Computed values

GGA-PBEsol predicts that rhombohedral ordered PbZr0.5Ti0.5O3 (R3m) has a length of lattice vector a of 5.703 angstrom, a c of 14.16 angstrom, a density of 8.110 g/cm^3 and a mean distance to the closest neighbouring atom of 2.050 angstrom.

GGA-PBEsol predicts that ZrMoMn2Ru4 (R-3m) (-0.75% biaxial strain in the (0001) plane) has a length of lattice vector a of 4.300 angstrom, a c of 21.43 angstrom, a density of 10.18 g/cm^3, a mean distance to the closest neighbouring atom of 2.611 angstrom, a distance from manganese to the closest atom in its first coordination shell of 2.604 angstrom and a d_max from Mn to its first coordination shell of 3.065 angstrom.

r²SCAN gives tetragonal LaYCu2Sb4 (P4mm) a length of lattice vector a of 4.315 angstrom, a c of 10.31 angstrom, a density of 7.281 g/cm^3, a mean distance to the closest neighbouring atom of 2.897 angstrom, a distance from yttrium to the closest atom in its first coordination shell of 3.198 angstrom and a d_max from Y to its first coordination shell of 3.303 angstrom.

Experimentally, SrZrO3 (cubic perovskite, Pm-3m) at ambient pressure has a = 4.154 Å and a density of 5.48 g/cm³ (pycnometry). GGA-PBE gives cubic SZO (Pm-3m) (at a pressure of 5 GPa) a length of lattice vector a of 4.123 angstrom, a density of 5.375 g/cm^3, a mean distance to the closest neighbouring atom of 2.232 angstrom and an avg. NN distance at the Zr site (6 neighbors) of 2.061 angstrom.

When unstrained Li2CaGeO4 (I-42m) is measured, a = 5.141, c = 6.595 Å (diffraction). GGA-PBEsol gives Li2CaGeO4 (I-42m) (-1% biaxial strain in the (001) plane) a length of lattice vector a of 5.075 angstrom, a c of 6.672 angstrom, a density of 3.684 g/cm^3, a mean distance to the closest neighbouring atom of 1.885 angstrom, a distance from oxygen to the closest atom in its first coordination shell of 1.769 angstrom and a d_max from O to its first coordination shell of 1.947 angstrom.

Measurements on ZrAs (Fm-3m) find a = 5.434 Å (B1). GGA-PBE gives NaCl-type zirconium monoarsenide a length of lattice vector a of 5.462 angstrom, a density of 6.772 g/cm^3, a mean distance to the closest neighbouring atom of 2.731 angstrom, a distance from zirconium to the closest atom in its first coordination shell of 2.731 angstrom and a d_max from Zr to its first coordination shell of 2.731 angstrom.

r²SCAN predicts that Ru4GeSi3 (R3) (-2.4% uniaxial strain along [0001]) has a length of lattice vector a of 6.724 angstrom, a c of 8.094 angstrom, a density of 8.821 g/cm^3, a mean distance to the closest neighbouring atom of 2.393 angstrom, a distance from silicon to the closest atom in its first coordination shell of 2.393 angstrom and a d_max from Si to its first coordination shell of 2.968 angstrom.

GGA-PBEsol gives MgZn5Te6 (Pmm2) a length of lattice vector a of 4.334 angstrom, a b of 13.04 angstrom, a c of 6.120 angstrom, a density of 5.363 g/cm^3 and a mean distance to the closest neighbouring atom of 2.640 angstrom.

GGA-PBEsol gives tetragonal Hf2ZrNbO8 (P-4m2) a length of lattice vector a of 3.556 angstrom, a c of 10.19 angstrom, a density of 8.621 g/cm^3, a mean distance to the closest neighbouring atom of 2.057 angstrom, a distance from oxygen to the closest atom in its first coordination shell of 2.039 angstrom and a d_max from O to its first coordination shell of 2.602 angstrom.

GGA-PBE gives Ba2ZrPbO6 (Fm-3m) a length of lattice vector a of 8.558 angstrom, a density of 7.089 g/cm^3, a mean distance to the closest neighbouring atom of 2.290 angstrom, a distance from oxygen to the closest atom in its first coordination shell of 2.095 angstrom and a d_max from O to its first coordination shell of 2.184 angstrom.

GGA-PBE gives rhombohedral ordered InP0.5As0.5 (R3m) a length of lattice vector a of 4.292 angstrom, a c of 21.05 angstrom, a density of 4.976 g/cm^3 and a mean distance to the closest neighbouring atom of 2.607 angstrom.

GGA-PBEsol predicts that orthorhombic Zn2SnS2Se (Imm2) has a length of lattice vector a of 3.749 angstrom, a b of 5.433 angstrom, a c of 11.28 angstrom, a density of 5.673 g/cm^3 and a mean distance to the closest neighbouring atom of 2.565 angstrom.